We ran the Bethe-Salpeter equation (on r²SCAN's bands) on CsYP4O12 in C2/c and found that its Bethe-Salpeter binding energy E<sub>b</sub> of the first singlet exciton is 1.077 eV, its splitting between the lowest singlet and the lowest bright exciton is 383 meV, its splitting between the lowest singlet and the first non-dark singlet is 0.000 meV, its first bright exciton's total oscillator strength is 0.19 per nm³, its polarization-maximized oscillator strength of the lowest bright excitonic transition is 0.56 per nm³ and its ΔE<sub>ST</sub> is 90.0 meV.
We ran r2SCAN on In<sub>2</sub>ZnAg<sub>2</sub>S<sub>5</sub> in Cm and found that its heat of formation is -0.64 eV atom⁻¹.
We ran r²SCAN, with independent particles on Ga<sub>2</sub>Pr<sub>2</sub>Ge in Cmcm and found that its extinction coefficient k of the film at 365 nm is 2.57 and its Re(ñ) of the film at 365 nm is 2.83.
We ran r²SCAN+rVV10 on SnCrTlS<sub>4</sub> in Pm and found that its volume is 24.2 Å³/atom.
When Ca6TiO8 in Fm-3m is calculated with r²SCAN, harmonic, the r²SCAN maximum phonon frequency ω<sub>max</sub> is 614 cm-1, the lowest cell-doubling phonon frequency (r2SCAN, negative if imaginary) is 111 cm-1, the ratio of the frequencies just above and just below the lowest phonon gap in r2SCAN (1 for a gapless spectrum) is 1 and the volumetric heat capacity at 298 K in the harmonic approximation (r2SCAN) is 2.412 MJ/(m³·K).
We ran r2SCAN on scheelite-type silver pertechnetate and found that its static dielectric constant κ is 9.0.
We ran r²SCAN+rVV10 on In<sub>2</sub>Na<sub>2</sub>GeSe<sub>6</sub> in Cc and found that its theoretical electronic band gap is 1.82 eV. In the lab, In2Na2GeSe6 (Cc) shows a band gap of 2.47 eV (powder, UV-vis-NIR diffuse reflectance).
When Co<sub>6</sub>Fe<sub>5</sub>Mn in Immm is calculated with r2SCAN, the heat of formation is -0.23 eV atom⁻¹.
When Ga2Te3 in Imm2 is calculated with r2SCAN, the volume is 32.3 Å³/atom.
When GeAsTe in C2/m is calculated with rev-vdW-DF2, the volume is 27.5 Å³/atom.
We ran r2SCAN on TiC in Pm-3m and found that its rms group velocity of electrons at the Fermi energy is 4.29 10⁵ m/s, its plasma energy along the a direction is 6.32 eV, its plasma frequency ω<sub>p</sub> along b is 6.32 eV and its plasma frequency ω<sub>p</sub> along c is 6.32 eV.
We ran HSE06 on Tl<sub>2</sub>CdGePo<sub>4</sub> in I-42m and found that its theoretical electronic band gap is 0.19 eV.
When H-lanthanum orthoborate is calculated with r2SCAN, the mass density is 5.11 g/cc, the formation energy ΔE<sub>cp</sub> relative to the most competing phases is 16 meV atom⁻¹ and the cohesive energy (E<sub>coh</sub>) is 7.03 eV atom⁻¹. Experimentally, it has a density of 5.12 g/cm³ (high-temperature monoclinic, X-ray density).
We ran the Wannier-Mott model (on r²SCAN's masses and permittivity) on ordered Mg<sub>0.2</sub>Cd<sub>0.8</sub>O in I-4 (remark: by the Wannier-Mott model) and found that its theoretical exciton binding energy E<sub>b</sub> accounted for in the optical band gap is 0.06 eV.
We ran Boltzmann equation in r²SCAN, with Si's mass set to 72.6 on thorium orthosilicate in I4<sub>1</sub>/amd (temperature: 300, mass of: Si, mass: 72.6) and found that its relative coherence contribution to the lattice thermal conductivity at 300 K (BTE, r2SCAN, one element's mass changed) is 2.00 %, its Γ<sub>4ph</sub>/Γ<sub>total</sub> of heat-carrying phonons at 300 K (r2SCAN, BTE, mass of one element changed) is 4.0 %, its Λ<sub>50</sub> at 300 K (phonon BTE, r2SCAN, mass of one element changed) is 75.0 nm, its lattice thermal conductivity along the a axis at 300 K from the Boltzmann transport equation in r2SCAN with the atomic mass of one element changed is 13.32 W/mK, its b-direction κ<sub>ph</sub> at 300 K from the Peierls–Boltzmann equation at the r²SCAN level, with one element assigned a different atomic mass is 13.32 W/mK and its κ<sub>ph</sub> ∥ c (300 K, phonon BTE, DFT-r2SCAN, modified mass for one element) is 17.04 W/mK.
When Sc4OsPt3 in Im-3m is calculated with r2SCAN, the K<sub>0</sub> is 161 GPa.
We ran BEEF-vdW on ZrVN in P4/nmm (compare: mixture) and found that its BEEF-vdW formation energy is -1.150 eV atom⁻¹, its σ(ΔE<sub>f</sub>) over the BEEF-vdW ensemble is 0.158 eV atom⁻¹, its ensemble spread of the energy of decomposition into competing phases is 17 meV atom⁻¹ and its ensemble probability of stability against decomposition into its competing phases is 98 %.
When Sc<sub>5</sub>Gd<sub>3</sub>O<sub>12</sub> in Ia-3d is calculated with r2SCAN, the rigidity modulus is 65 GPa and the modulus of elasticity is 171 GPa.
We ran r²SCAN+rVV10 on V<sub>2</sub>TiO<sub>4</sub> in Cmmm and found that its volume is 10.5 Å³/atom.
We ran isotropic Eliashberg theory in r²SCAN on D022 Ga<sub>3</sub>Hf and found that its superconducting critical temperature T<sub>c</sub> (isotropic Migdal–Eliashberg, r2SCAN) is 0.0 K.
When LiNbO3-type ZnSnO3 in R3c is calculated with HSEsol, the volume is 10.9 Å³/atom.
When Sn<sub>4</sub>Al<sub>2</sub>O<sub>11</sub> in P-1 is calculated with r²SCAN+rVV10, the κ<sub>L</sub> along the highest-κ direction at 300 K (r2SCAN, BTE) is 16.54 W/mK.
We ran r2SCAN on the (100) surface of LiHf3Si3 in C2/m and found that its surface energy is 1.82 J/m2.
We ran r2SCAN on Ni<sub>2</sub>Pr<sub>3</sub>B<sub>2</sub>N<sub>3</sub> in I4/mmm and found that its rigidity modulus is 83 GPa and its modulus of elasticity is 213 GPa.